Simulation summary

When Al1 N2 Y1 [R-3m] is calculated with PET-MAD-S 1.6 (machine-learned potential), the shear modulus (VRH average) is 106.2 GPa, the Young's modulus (Voigt–Reuss–Hill average) is 267.9 GPa, the C11 is 342.3 GPa, the C12 is 124.2 GPa, the C13 is 80.87 GPa and the C33 is 426.7 GPa.
When Sc2Pd2Pb [P4/mbm] is calculated with PET-OMat-S (machine-learned potential), the shear modulus (VRH average) is 36.66 GPa, the Young's modulus (Voigt–Reuss–Hill average) is 97.16 GPa, the C11 is 147.4 GPa, the C12 is 81.09 GPa, the C13 is 60.13 GPa and the C33 is 139.2 GPa.
When Mg2Si [Fm-3m] is calculated with vdW-DF-cx, the shear modulus (VRH average) is 46.27 GPa, the Young's modulus (Voigt–Reuss–Hill average) is 109.9 GPa, the C11 is 121.3 GPa, the C12 is 27.28 GPa and the C44 is 45.78 GPa. In experiments on it, the shear modulus is 47.6 GPa (single crystal, isotropic average of measured single-crystal elastic constants), the Young's modulus is 117 GPa, the C11 is 121 GPa, the C12 is 22 GPa and the C44 is 46.4 GPa.
We ran SevenNet-l3i5 (machine-learned potential) on Co4GeSi3 [P21] and found that its shear modulus (VRH average) is 67.66 GPa and its Young's modulus (Voigt–Reuss–Hill average) is 181.1 GPa.
When Au1 O4 Pr2 [I4/mmm] is calculated with SevenNet-l3i5 (machine-learned potential), the shear modulus (VRH average) is 49.02 GPa, the Young's modulus (Voigt–Reuss–Hill average) is 130.5 GPa, the C11 is 293.9 GPa, the C12 is 142.3 GPa, the C13 is 55.15 GPa and the C33 is 159.2 GPa.
We ran Stillinger-Weber (force field) on Hg4SSeTe2 [R3m] and found that its shear modulus (VRH average) is 16.22 GPa, its Young's modulus (Voigt–Reuss–Hill average) is 43.81 GPa, its C11 is 70.94 GPa, its C12 is 37.92 GPa, its C13 is 35.86 GPa and its C33 is 77.35 GPa.
When Cd1 Hg1 S1 Se1 [P3m1] is calculated with Stillinger-Weber (force field), the shear modulus (VRH average) is 27.85 GPa, the Young's modulus (Voigt–Reuss–Hill average) is 72.24 GPa, the C11 is 99.74 GPa, the C12 is 42.65 GPa, the C13 is 36.97 GPa and the C33 is 101.1 GPa.
We ran Stillinger-Weber (force field) on zinc-blende CdSe [F-43m] and found that its shear modulus (VRH average) is 31.25 GPa, its Young's modulus (Voigt–Reuss–Hill average) is 78.48 GPa, its C11 is 87.50 GPa, its C12 is 36.53 GPa, its C44 is 35.82 GPa and its VRH Poisson's ratio is 0.256. When CdSe (F-43m) is measured, the Young's modulus is 53 GPa (film, on GaSb (211)B substrate, nanoindentation). When CdSe (P63mc) is measured, the shear modulus is 15.3 GPa and the Poisson's ratio is 0.37.
We ran MACE-MPA-0 (machine-learned potential) on Ba1 O6 Sr1 Zr2 [Fm-3m] and found that its shear modulus (VRH average) is 86.70 GPa, its Young's modulus (Voigt–Reuss–Hill average) is 218.8 GPa, its C11 is 299.8 GPa, its C12 is 79.80 GPa, its C44 is 73.89 GPa and its VRH Poisson's ratio is 0.262.
When NaCl-type BaS is calculated with PBE, the shear modulus (VRH average) is 24.44 GPa, the Young's modulus (Voigt–Reuss–Hill average) is 61.38 GPa, the C11 is 90.31 GPa, the C12 is 17.72 GPa and the C44 is 18.66 GPa.
We ran PET-OMat-S (machine-learned potential) on Al2 As2 Ga2 P1 Sb1 [Aem2] and found that its shear modulus (VRH average) is 37.32 GPa, its Young's modulus (Voigt–Reuss–Hill average) is 93.03 GPa, its frequency of the highest optical mode at Γ in the computed cell is 392.6 cm⁻¹, its E − E(Fmm2 ordering) is 9.796 meV per atom, its VRH Poisson's ratio is 0.246 and its calculated Vickers hardness (empirical relation) is 5.636 GPa.
When Ge4 Si3 Ti1 [P-43m] is calculated with SevenNet-0 (machine-learned potential), the shear modulus (VRH average) is 11.83 GPa, the Young's modulus (Voigt–Reuss–Hill average) is 33.81 GPa, the C11 is 96.33 GPa, the C12 is 70.90 GPa and the C44 is 11.27 GPa.
We ran MACE-MPA-0 (machine-learned potential) on MgSiO3 [C2/m] and found that its shear modulus (VRH average) is 57.35 GPa, its Young's modulus (Voigt–Reuss–Hill average) is 154.6 GPa, its VRH Poisson's ratio is 0.348, its longitudinal sound velocity vl (polycrystalline) is 8.348 km/s, its speed of sound (shear waves, polycrystal) is 4.028 km/s and its elastic Debye temperature θD is 638.0 K. Experiment gives MgSiO3 (Ca-poor pyroxene) a shear modulus of 76 GPa. Experiment gives MgSiO3 (Pbca) a Poisson's ratio of 0.215 (295 K, Voigt-Reuss-Hill average of measured elastic constants). Experiment gives MgSiO3 (bridgmanite, Pnma) a longitudinal speed of sound of 10.94 km/s. Experiment gives MgSiO3 (enstatite, Pbca) a Debye temperature of 731 K (from elastic constants, from room-temperature mean sound velocity). Experiment gives MgSiO3 (perovskite, Pnma) a transverse speed of sound of 6.49 km/s (298 K, ultrasonic). Experiment gives MgSiO3 (phase not stated) a Young's modulus of 90 GPa (ceramic).
When CoCdZn2O4 [Pm] is calculated with MACE-MPA-0 (machine-learned potential), the shear modulus (VRH average) is 30.85 GPa, the Young's modulus (Voigt–Reuss–Hill average) is 84.94 GPa, the VRH Poisson's ratio is 0.377, the longitudinal sound velocity vl (polycrystalline) is 5.238 km/s, the speed of sound (shear waves, polycrystal) is 2.332 km/s and the elastic Debye temperature θD is 329.9 K.
We ran PET-OMAD-S (machine-learned potential) on Sn2GeSi [R3m] and found that its shear modulus (VRH average) is 18.94 GPa, its Young's modulus (Voigt–Reuss–Hill average) is 50.45 GPa, its C11 is 72.29 GPa, its C12 is 33.17 GPa, its C13 is 37.70 GPa and its C33 is 94.21 GPa.
When Al1 Ga2 O6 Y1 [R3] is calculated with SevenNet-l3i5 (machine-learned potential), the shear modulus (VRH average) is 66.78 GPa, the Young's modulus (Voigt–Reuss–Hill average) is 176.3 GPa, the C11 is 295.6 GPa, the C12 is 150.6 GPa, the C13 is 91.57 GPa and the C33 is 236.6 GPa.
We ran PET-OMat-S (machine-learned potential) on Bi1 Co2 O6 Ti1 [R3] and found that its shear modulus (VRH average) is 50.60 GPa, its Young's modulus (Voigt–Reuss–Hill average) is 135.3 GPa, its C11 is 255.0 GPa, its C12 is 126.2 GPa, its C13 is 91.06 GPa and its C33 is 166.0 GPa.
When Mg1 S1 [Fm-3m] (at the lattice parameters of MgSe) is calculated with PBE+SOC, the shear modulus (VRH average) is 29.07 GPa, the Young's modulus (Voigt–Reuss–Hill average) is 68.90 GPa, the C11 is 56.16 GPa, the C12 is 26.67 GPa and the C44 is 45.66 GPa.
We ran LDA on Cd1 S3 Zn2 [P3m1] and found that its shear modulus (VRH average) is 27.91 GPa, its Young's modulus (Voigt–Reuss–Hill average) is 74.79 GPa, its C11 is 118.5 GPa, its C12 is 55.79 GPa and its C13 is 52.50 GPa.
When Hf1 Se2 [P6₃mc] is calculated with PBE+D3(BJ), the shear modulus (VRH average) is 21.98 GPa, the Young's modulus (Voigt–Reuss–Hill average) is 54.74 GPa, the C11 is 117.8 GPa, the C12 is 24.66 GPa and the C13 is 9.49 GPa.
When In2 Se1 Te1 [R3m] is calculated with PET-OMAD-S+D3(BJ) (machine-learned potential), the shear modulus (VRH average) is 15.48 GPa, the Young's modulus (Voigt–Reuss–Hill average) is 40.24 GPa, the C11 is 59.82 GPa, the C12 is 23.42 GPa, the C13 is 20.91 GPa and the C33 is 52.47 GPa.
We ran GFN1-xTB (tight binding) on wurtzite InN [P63mc] and found that its shear modulus (VRH average) is 28.57 GPa, its Young's modulus (Voigt–Reuss–Hill average) is 76.26 GPa, its C11 is 118.8 GPa, its C12 is 56.96 GPa, its C13 is 52.35 GPa and its C33 is 131.0 GPa. Experimentally, it has a C12 of 104 GPa (298 K). Experimentally, InN (P63mc) has a C11 of 225 GPa (film, grazing-incidence inelastic x-ray scattering), a C13 of 108 GPa (film, grazing-incidence inelastic x-ray scattering) and a C33 of 265 GPa (film, grazing-incidence inelastic x-ray scattering).
When Mn1 O6 Sr2 Zr1 [P4/mmm] is calculated with PET-OMat-S (machine-learned potential) (remark: not the ground state), the shear modulus (VRH average) is 95.33 GPa, the Young's modulus (Voigt–Reuss–Hill average) is 232.8 GPa, the C11 is 278.4 GPa, the C12 is 101.4 GPa, the C13 is 60.17 GPa and the C33 is 258.6 GPa.
When P3 Ta2 V1 [P-6] is calculated with PET-OMat-S (machine-learned potential), the shear modulus (VRH average) is 35.19 GPa, the Young's modulus (Voigt–Reuss–Hill average) is 97.52 GPa, the C11 is 167.7 GPa, the C12 is 139.8 GPa, the C13 is 103.5 GPa and the C33 is 257.5 GPa.